DFT results

- TiWSe<sub>2</sub>Te<sub>2</sub> (P-6m2): rev-vdW-DF2 volume 23.4 Å³/atom
- Sn<sub>2</sub>Cd<sub>2</sub>GeO<sub>8</sub> (C2/m): DFT-r2SCAN volume 13.7 Å³/atom
- FeAg3 (Pm-3m): DFT-PBE (remark: not the ground state) formation energy 0.37 eV/atom
- W<sub>2</sub>MoTa (Pmmm): WC density of states within about 0.2 eV of the Fermi level 0.410 states/eV per atom, mean Fermi velocity 7.569 10⁵ m/s
- VScC<sub>2</sub> (P6<sub>3</sub>/mmc): DFT-PBE volume 10.7 Å³/atom
- ReSnS<sub>2</sub>Se<sub>2</sub> (Cm): HSEsol computed band gap 0.00 eV
- BST50 (BaSrTi<sub>2</sub>O<sub>6</sub>) (P4/mmm), (100) in-plane biaxial strain of -1.2%: rigid-ion Morse (force field) energy relative to the unstrained cell 2.627 meV/atom, mean in-plane stress, positive in tension -2.881 GPa
- Al2 As2 Sc1 Ta1 (F222): PET-OMAD-S (machine-learned potential) volume 16.6 Å³/atom
- nickel monosilicide (NiSi) (Pmmn): MACE-MPA-0 (machine-learned potential) (remark: doubtful: it relaxed to a cell whose proportions differ from the given one's by over 8%) bulk modulus 182 GPa [measured: bulk modulus 162 GPa (powder, 300 K, diamond anvil cell XRD to 44 GPa)]
- InBNP (P3m1): PET-OMat-S (machine-learned potential) shear modulus (Hill average) 66.99 GPa, Young's modulus (Hill average) 169.8 GPa, elastic constant C11 223.5 GPa, elastic constant C12 62.05 GPa, elastic constant C13 53.29 GPa, elastic constant C33 323.3 GPa
- LuBaLiTeO<sub>6</sub> (F-43m): DFT-PBE (remark: doubtful) hole mass (harmonic mean over directions) 1.071 m_e
- Y2Fe2AlSb (Amm2): DFT-r2SCAN (remark: doubtful) formation energy -0.36 eV/atom